compound  space group  theory  remark  result  measured
cubic Sc3Cu  Pm-3m, #221  PET-OMat-S (machine-learned potential)  -  ΔEf 0.03 eV/atom  -
tetragonal HfCrAl6  P4/mmm, #123  DFT (r2SCAN)  doubtful  single-crystal elastic constant C44 98.50 GPa; orbital contribution to the magnetic moment of the most magnetic element 0.002 μ_B; VRH Poisson's ratio 0.171; aggregate compressional wave velocity VP 6.693 km/s; polycrystalline transverse sound velocity 4.218 km/s; Debye temperature derived from elastic moduli 550.2 K  -
orthorhombic Lu2S2Te  Immm, #71  DFT (PBEsol)  doubtful  me* 0.56 m₀  -
ludlockite PbFe4As10O22  -  r2SCAN+rVV10  not the ground state  a 9.818 Å; cell parameter along the b axis 10.35 Å; c-axis lattice parameter 11.88 Å; volumetric mass density 4.687 g/cm^3; mean nearest-neighbour distance 1.818 Å; smallest first-neighbour distance of lead 2.520 Å  a = 10.41, b = 11.95, c = 9.86 Å (X-ray diffraction, on the paper's own axes), density = 4.4 g/cm³ (ludlockite, measured specific gravity)